When Ga2PdCa [Cmcm] is calculated with r²SCAN, the intrinsic resistivity at 300 K is 23.4 μΩ·cm.

When PtScY [Pnma] is calculated with GGA-PBE, the V/N is 22.7 A^3/atom.

When ZnMg3O4 [Pm-3m] is calculated with r²SCAN, the formation energy per atom is -2.62 eV atom⁻¹.

When In3Cs2 [I4/mmm] is calculated with r2SCAN+rVV10, the V/N is 39.4 A^3/atom. Experiment gives In3Cs2 (I-4m2) a volume of 39.42 Å³/atom (diffraction).

When CsLuCdTe3 [Cmcm] is calculated with HSE, the calculated min. direct gap is 2.30 eV.

We ran r²SCAN on GaBeAu2Ca [P4/nmm] and found that its formation energy per atom is -0.48 eV atom⁻¹.

When AuKBr2 [I4/mcm] is calculated with r2SCAN+rVV10 with independent particles and HSE06's gap, where absorption reaches 1 per μm (remark: by direct transitions alone, 0.59 eV above the indirect gap), the photon energy at α = 1 × 10⁴ cm⁻¹ is 4.05 eV.

When CdCa2P2 [Cmc2_1] is calculated with HSE, the net magnetization is 0.00 Bohr magnetons per atom.

When TiNbO5H [Pnma] is calculated with HSE, the calculated min. direct gap is 4.81 eV.

We ran anisotropic Eliashberg theory in PBEsol on BiIrY [F-43m] and found that its superconducting critical temperature T_c (anisotropic Migdal–Eliashberg) is 1.0 K.

When CdKSb [P2_13] is calculated with HSE, the calculated min. direct gap is 1.47 eV.

When Ni3ZnInS2 [R-3m] is calculated with r²SCAN, the calculated density is 6.56 g/cm³, the decomposition energy ΔE_d (compound minus competing phases) is 112 meV atom⁻¹, the cohesion energy is 3.80 eV atom⁻¹ and the total DOS at the Fermi energy is 0.38 per eV per atom.

When SnTl2Br2F4 [C2/m] is calculated with r2SCAN+rVV10, the highest Γ-point phonon frequency without LO–TO splitting is 519 cm⁻¹, the frequency of the most intense Raman mode in the 120–400 cm⁻¹ range is 175 cm⁻¹, the Raman efficiency of the most intense line between 120 and 400 cm⁻¹ is 137.8 10⁻⁹ per cm and steradian, the total Raman scattering efficiency in the 120–400 cm⁻¹ range (excluding LO modes) is 245.2 10⁻⁹ per cm and steradian and the Raman area ratio A_peak/A_total (strongest peak within 120–400 cm⁻¹ over full spectrum) is 26 %.

We ran r²SCAN on Ga6ScTh2 [P6/mmm] and found that its V/N is 21.2 A^3/atom.

We ran r2SCAN+rVV10 on BiTlCs2Cl6 [Fm-3m] and found that its formation energy per atom is -1.71 eV atom⁻¹.

When BeTiZr2N [Cmcm] is calculated with r2SCAN+rVV10, the formation energy per atom is -0.93 eV atom⁻¹.

We ran rev-vdW-DF2 on NaBaN [P4/nmm] and found that its net magnetization is 0.00 Bohr magnetons per atom.

We ran phonons alone in r2SCAN, at 300 K on Ga3InBa [I4mm] and found that its r2SCAN electron mean free path at 300 K is 8.4 nm.

We ran rev-vdW-DF2 on NbMoTe4 [Pm] and found that its calculated density is 7.54 g/cm³, its decomposition energy ΔE_d (compound minus competing phases) is 15 meV atom⁻¹ and its total DOS at the Fermi energy is 0.60 per eV per atom.

We ran r²SCAN on Be2Li2O3 [C2/m] and found that its clamped-ion dielectric permittivity ε(∞) is 2.79, its min. optical phonon freq. is 314 cm⁻¹, its frequency of the highest optical mode at the Γ point (LO–TO splitting included) is 1130 cm⁻¹ and its Pekar factor 1/ε_∞ − 1/ε_0 is 0.247.

We ran r²SCAN on ZnTeO4 [P2/c] and found that its CBM effective mass is 0.28 m0.

When Ti2RhSb3 [P-4m2] is calculated with r²SCAN, the calculated density is 7.83 g/cm³, the decomposition energy ΔE_d (compound minus competing phases) is 265 meV atom⁻¹, the cohesion energy is 4.15 eV atom⁻¹ and the total DOS at the Fermi energy is 0.75 per eV per atom.

We ran r2SCAN+rVV10 on BaCuBr3 [Cc] and found that its net magnetization is 0.00 Bohr magnetons per atom.

When CuLa2Te4 [P2_1/m] is calculated with r2SCAN+rVV10, the net magnetization is 0.00 Bohr magnetons per atom.